compound; symmetry; case; functional; remark; result; lab value
HfGeN₂; R3m; -; PET-OMat-S (machine-learned potential); doubtful: it relaxed to a cell whose proportions differ from the given one's by over 8%; "Hill shear modulus 66.44 GPa; E_VRH 171.1 GPa; C11 210.2 GPa; C12 90.26 GPa; C13 89.36 GPa; C33 254.4 GPa"; -
cubic BAs; -; -; LDA; -; "Hill shear modulus 132.5 GPa; E_VRH 305.9 GPa; C11 288.0 GPa; C12 77.03 GPa; C44 154.4 GPa"; shear modulus 128 GPa (zincblende, single crystal, averaged), Young's modulus 388 GPa (cubic, single crystal), C11 285 GPa (cubic, single crystal, 298 K), C12 79.5 GPa (zinc blende, single crystal, from C11 and literature bulk modulus), C44 173 GPa (single crystal, 295 K, picosecond interferometry)
Co₂YSi₂; I4/mmm; -; PET-OMAD-S (machine-learned potential); -; "Hill shear modulus 99.35 GPa; E_VRH 243.7 GPa; C11 260.3 GPa; C12 100.5 GPa; C13 94.24 GPa; C33 240.4 GPa"; -
Li₈TeS₃; Pm3̄m; -; PET-OMAD-S (machine-learned potential); -; "Hill shear modulus 25.94 GPa; E_VRH 62.49 GPa; frequency of the highest optical mode at Γ in the computed cell 504.8 1/cm; enthalpy of mixing ΔH_mix from the Fm3̄m end members Li₂S and Li₂Te 35.38 meV per atom; Poisson's ratio (Voigt–Reuss–Hill average) 0.204; polycrystalline longitudinal elastic wave velocity v_l 5.502 km/s"; -
GaIn₂N₃; Immm; -; MACE-MPA-0 (machine-learned potential); -; "Hill shear modulus 96.37 GPa; E_VRH 244.6 GPa; Poisson's ratio (Voigt–Reuss–Hill average) 0.269; polycrystalline longitudinal elastic wave velocity v_l 6.207 km/s; polycrystalline transverse sound velocity 3.490 km/s; Debye characteristic temperature from elastic data 505.8 K"; -
Ta₂Nb; P3̄m1; -; PET-OMAD-S (machine-learned potential); -; "Hill shear modulus 30.39 GPa; E_VRH 85.95 GPa; C11 205.2 GPa; C12 149.5 GPa; C13 147.3 GPa; C33 200.9 GPa"; -
galena (PbS); Fm-3m; started as Pmmn; PBEsol; -; "Hill shear modulus 33.18 GPa; E_VRH 84.10 GPa; C11 149.2 GPa; C12 15.90 GPa; C44 19.95 GPa; total energy with respect to the NaCl-type structure -0.83 meV per atom"; shear modulus 27.9 GPa (isotropic average of measured elastic constants), Young's modulus 70.4 GPa (ultrasonic pulse echo), C11 127 GPa (rock salt, 300 K), C12 28.9 GPa (galena, 298 K), C44 24.8 GPa (300 K)
ZrHfSi₂O₈; I4̄m2; -; PBEsol; -; "Hill shear modulus 106.3 GPa; E_VRH 276.0 GPa; frequency of the highest optical mode at Γ in the computed cell 1008 1/cm; enthalpy of mixing ΔH_mix from the I41/amd end members HfSiO₄ and ZrSiO₄ 0.502 meV per atom; Poisson's ratio (Voigt–Reuss–Hill average) 0.298; polycrystalline longitudinal elastic wave velocity v_l 7.974 km/s"; -